Computed values

SrAl₂Te₄ (I422) was studied in r²SCAN+rVV10, where its atomic volume equals 33.0 Å^3/atom.

ScRhPd₄H₄ (Cmmm) was studied in r²SCAN, where its atomic volume equals 10.2 Å^3/atom.

Within r²SCAN+rVV10, Au₂BiP₂ (C2/m) is found to have an atomic volume of 22.0 Å^3/atom.

Cu3TaTe4 (P-43m) was studied in GGA-PBE, where its atomic volume equals 27.1 Å^3/atom.

Measurements on ZnTeO3 (Pbca) find a volume of 14.46 Å³/atom (diffraction). ZnTeO₃ (zinc tellurite) (P2₁/c) was studied in r²SCAN, where its atomic volume equals 14.8 Å^3/atom.

Within r²SCAN+rVV10, Zr(OH)₂F₂·5H₂O (P1̄) is found to have an atomic volume of 8.2 Å^3/atom.

As measured, K3NaMo2O8 (C2/c) has a volume of 17.14 Å³/atom (290 K, diffraction). K₃NaMo₂O₈ (C2/c) was studied in r²SCAN, where its atomic volume equals 16.9 Å^3/atom.

Cs₂CuSb (Cmcm) was studied in HSE, where its atomic volume equals 41.2 Å^3/atom.